behierite (BTaO4): theory against experiment

Lattice constant c
- calculated, PBE: 5.526 Å
- calculated, PBEsol: 5.484 Å
- calculated, r²SCAN: 5.482 Å
- experiment: 5.486 Å (zircon type)

Lattice constant a
- calculated, r²SCAN: 6.223 Å
- calculated, PBE: 6.28 Å
- calculated, PBEsol: 6.221 Å
- experiment: 6.213 Å (diffraction)

Volume
- calculated, PBE0: 8.8 Å³/atom
- calculated, rev-vdW-DF2: 8.95 Å³/atom
- calculated, HSE06: 8.8 Å³/atom
- calculated, r2SCAN+D3(BJ): 8.794 Å³/atom
- calculated, PET-OMAD-S (machine-learned potential): 8.834 Å³/atom
- calculated, r²SCAN: 8.845 Å³/atom
- calculated, SevenNet-l3i5 (machine-learned potential): 9.074 Å³/atom
- calculated, r2SCANh: 8.78 Å³/atom
- calculated, PET-MAD-S 1.6 (machine-learned potential): 8.838 Å³/atom
- calculated, PBEsol: 8.843 Å³/atom
- calculated, r2SCAN+rVV10: 8.79 Å³/atom
- calculated, PBE: 9.06 Å³/atom
- calculated, MACE-MPA-0+D3(BJ) (machine-learned potential): 8.907 Å³/atom
- calculated, LDA: 8.654 Å³/atom
- experiment: 8.82 Å³/atom (diffraction)

Density
- calculated, r²SCAN: 8 g/cm³
- calculated, PBEsol: 8.004 g/cm³
- calculated, rev-vdW-DF2: 7.91 g/cm³
- calculated, r2SCANh: 8.06 g/cm³
- calculated, HSE06: 8.04 g/cm³
- calculated, PBE0: 8.04 g/cm³
- calculated, PBE: 7.795 g/cm³
- calculated, r2SCAN+rVV10: 8.05 g/cm³
- experiment: 7.86 g/cm³ (behierite)